First-principles data

When Cu2MoBr6 [R-3] (+2.4% biaxial strain in the (0001) plane) is calculated with DFT-r2SCAN, the net moment is 0.2 μB/atom. When Fe6BSiGe [P-6] is calculated with HISS, the net moment is 1.7 μB/atom. We ran rVV10+SOC on AlGaEu2 [R3m] and found that its net moment is 3.7 μB/atom. When trimanganese silicide [P4/mmm] is calculated with DFT (LDA), the net moment is 0.0 μB/atom. We ran rVV10 on Co5Fe4 [I4/mmm] and found that its net moment is 1.9 μB/atom. When Co3Ag2Sn [C2/m] is calculated with DFT-r2SCAN, the net moment is 1.0 μB/atom. When MnLa2O4 [I4/mmm] (at 16 GPa) is calculated with DFT-r2SCAN, the net moment is 0.0 μB/atom. We ran DFT-PBEsol on FeRbO6Cl [P312] and found that its net moment is 0.2 μB/atom. We ran DFT-PBEsol on V2MoFe [F-43m] and found that its net moment is 0.1 μB/atom. When Pd5Co [P-62m] (+2.25% biaxial strain in the (10-10) plane) is calculated with DFT (LDA), the net moment is 0.6 μB/atom. When antiperovskite InCo3N is calculated with DFT-PBEsol, the net moment is 0.5 μB/atom. We ran DFT-r2SCAN on InCoNiSc [F-43m] (on the lattice of ScIrCoIn) and found that its net moment is 0.3 μB/atom. We ran DFT-HSE06 on L10 FeNi (+3% uniaxial strain along [100]) and found that its net moment is 2.1 μB/atom. Experimentally, unstrained FeNi (alloy, Fm-3m) has a saturation moment per atom of 1.64 μB (magnetic induction). When AlVZnO4 [Imma] is calculated with DFT-PBEsol, the net moment is 0.3 μB/atom. We ran DFT (LDA) on chalcopyrite FeAgSe2 and found that its net moment is 0.0 μB/atom. When Co4Rh [R-3m] is calculated with DFT (LDA), the net moment is 1.4 μB/atom. We ran TM on GaPtFeMn [F-43m] (on the lattice of MnFeNiGa) and found that its net moment is 1.0 μB/atom. When Fe2Si [P-3m1] is calculated with DFT (LDA), the net moment is 0.6 μB/atom. We ran DFT-PBEsol on InZn3LaEu [P3m1] and found that its net moment is 1.2 μB/atom. When manganese thiogallate [I-4] (+3% biaxial strain in the (001) plane) is calculated with r2SCAN+rVV10, the net moment is 0.7 μB/atom. When Cu4NbIn [F-43m] is calculated with r2SCAN-L (remark: doubtful: a missing or small moment may come from starting with too little spin, or none), the net moment is 0.0 μB/atom. When Ba2FeTaO6 [Fm-3m] (on the lattice of Ba2AlTaO6) is calculated with optB88-vdW, the net moment is 0.5 μB/atom. When Pr2Zr2O5S2 [I4/mmm] is calculated with DFT-HSE06, the net moment is 0.4 μB/atom. We ran TPSS on IrVO4 [Cmmm] and found that its net moment is 0.1 μB/atom. When manganese hexafluorotitanate [Fm-3m] is calculated with DFT-PBEsol, the net moment is 0.6 μB/atom. When Mn2Hg2S3Te [Pm] (on the lattice of Pb2Mn2S3Te) is calculated with HSEsol, the net moment is 0.0 μB/atom. We ran DFT-PBEsol on Pt3NiCo2Sc6 [I4mm] and found that its net moment is 0.1 μB/atom. When L10 PdMn [P4/mmm] is calculated with r2SCAN+SOC (remark: not the ground state), the net moment is 2.3 μB/atom. We ran DFT-PBEsol on ScPdNiGa [F-43m] (on the lattice of TiPdNiGa) and found that its net moment is 0.0 μB/atom. When MnCrCaP2 [I-4m2] (-3% biaxial strain in the (100) plane) is calculated with DFT-r2SCAN, the net moment is 0.8 μB/atom. When Cu2FeCd3O6 [C2/m] is calculated with AM05, the net moment is 0.3 μB/atom. When NaFe2BiO6 [R3] is calculated with revTPSS, the net moment is 0.7 μB/atom.